Calculated properties

Ti₄Ta₂C₃N₃ in P3m1 by r²SCAN -> ρ_ab (phonon-limited, 300 K) 52.93 uOhm cm, e-ph resistivity at 300 K (I ∥ c) 44.39 uOhm cm, λ_e-ph 0.599, 300 K electron mean free path 4.108 nm
Cr2Ir in Cmcm, +1.12% shear strain between [100] and [010] by GGA-PBEsol -> lowest zone-center optical phonon frequency (negative if imaginary) 104.4 cm^-1
Ag₃MnCa₂Ge₄ in C222 by r²SCAN -> net magnetic moment μ 0.39 μB per atom
GaCd₃Au₄Mg₄ in P4̄3m by TM -> calculated band gap 0.00 eV
Ga₄V₂Ti in I4/mmm by HSE06 -> bulk modulus B 146 GPa
PtRb₂Se₂ in Immm, +3.6% biaxial strain in (100), no Poisson relaxation by GGA-PBEsol -> lowest zone-center optical phonon frequency (negative if imaginary) 43.44 cm^-1, average high-frequency dielectric constant 5.919, long-wavelength index of refraction (isotropic average) 2.433
Au₂Sb in Fm3̄m by HSE06 -> formation energy from the elements 0.08 eV atom⁻¹
KFrBr₂ in R3̄m by r²SCAN -> lattice constant a 4.923 angstrom, c-axis lattice parameter 24.83 angstrom, volumetric mass density 4.033 g/cm^3, mean nearest-neighbor separation 3.442 angstrom, mean separation ⟨d⟩ between bromine and its 6 closest neighbors 3.523 angstrom
ZrCd₆O₈ in Fm3̄m by PBEsol+U+D3(BJ)-ATM -> ν_H 0.345, longitudinal wave velocity of the polycrystalline aggregate 5.114 km/s, transverse sound velocity v_t of the polycrystalline aggregate 2.490 km/s, elastic Debye temperature θ_D 350.6 K
PtB in Cmcm, on the lattice of NiB by GGA-PBEsol -> mean density of states in a window of roughly ±0.2 eV centred on E_F 0.170 states/eV per atom, mean Fermi velocity ⟨v_F⟩ 8.900 10⁵ m/s
In₂Ni₆C in Fm3̄m by HSE06 -> volume per atom 11.8 Å³ per atom
PtSrP₂ in P2/m by HSE06 -> elastic Debye temperature θ_D 300.4 K
InGdO₃ in R3̄c by r²SCAN -> net magnetic moment μ 1.40 μB per atom
Ge₅SiN₈ in F4̄3m, biaxial ε_∥ = -0.75%, (111) plane by GGA-PBEsol -> lowest zone-center optical phonon frequency (negative if imaginary) 145.3 cm^-1, lattice thermal conductivity at 300 K, averaged over x, y and z 50.55 W/m·K, κ_L perpendicular to c at 300 K 50.39 W/m·K, lattice thermal conductivity in the c direction at 300 K 50.87 W/m·K, mean phonon thermal conductivity κ_ph at 300 K, excluding phonon-isotope scattering 53.56 W/m·K
alpha-V₂O₅ in Pmmn by GGA-PBEsol -> volume per atom 12.7 Å³ per atom [measured: volume = 12.65 Å³/atom (diffraction)]
Zn₅Cd₃S₈ in P3m1 by PET-OMat-S (machine-learned potential) -> lowest zone-center optical phonon frequency (negative if imaginary) 25.12 cm^-1, lattice thermal conductivity at 300 K, averaged over x, y and z 6.934 W/m·K, κ_L perpendicular to c at 300 K 7.550 W/m·K, lattice thermal conductivity in the c direction at 300 K 5.703 W/m·K, mean phonon thermal conductivity κ_ph at 300 K, excluding phonon-isotope scattering 7.166 W/m·K
Cu₄Ni₅CoLa₂ in Cmmm by HSE06 -> spin polarization near E_F 9.27 %, maximum spin magnetic moment on a single atom 1.900 μ_B
InKO₂ in P6₃/mmc, biaxial ε_∥ = -1%, (112̄0) plane by r²SCAN -> strain energy 1.765 meV per atom, mean in-plane stress σ_∥ (positive = tensile) -1.979 GPa
Ga₂SrTe₄ in Cccm by r2SCAN+SOC -> formation energy from the elements -0.89 eV atom⁻¹
Rb₄HIBr₂ in P2/m by optB88-vdW -> volume per atom 40.8 Å³ per atom
ScBiSe3 in P21/m by HSE06 -> calculated band gap 1.62 eV
ZnHg₂Be₂S₅ in I4̄m2 by GGA-PBEsol -> CBM effective mass 0.15 m0
CoPd5GeSi2 in Amm2 by GGA-PBEsol -> volume per atom 13.7 Å³ per atom
Zn₃MgTe₃Se in Amm2 by SevenNet-l3i5 (machine-learned potential) -> formation energy from the elements -0.60 eV atom⁻¹
In₂CdNi₉ in P3̄m1 by GGA-PBEsol -> elastic constant C13 106.8 GPa, elastic constant C33 316.8 GPa, elastic constant C44 60.75 GPa, maximum spin magnetic moment on a single atom 0.342 μ_B, ν_H 0.324, longitudinal wave velocity of the polycrystalline aggregate 5.296 km/s
SrTlSCl in R3m by HSE06 (remark: doubtful: it includes the strain energy of another functional's geometry) -> formation energy from the elements -1.70 eV atom⁻¹
MgCaPt2Al2 in P-3m1 by GGA-PBEsol -> electrical resistivity at 300 K 14.3 uOhm cm
MnHgSeTe in P3m1 by PET-OMat-S (machine-learned potential) (remark: not the ground state) -> formation energy from the elements -0.20 eV atom⁻¹
Ba₃GeS₂O₃ in R3m by r²SCAN -> directionally averaged hole effective mass (harmonic mean) 0.822 m0, max. Γ phonon freq. (computed cell) 679.6 cm^-1
RhYTe in F4̄3m by HSE06 -> calculated direct band gap 0.879 eV
Ca₃PBr₃ in Pm3̄m by r²SCAN -> volume per atom 28.9 Å³ per atom
Ga₂BaS₂Te₂ in Cccm by r²SCAN -> CBM effective mass 0.42 m0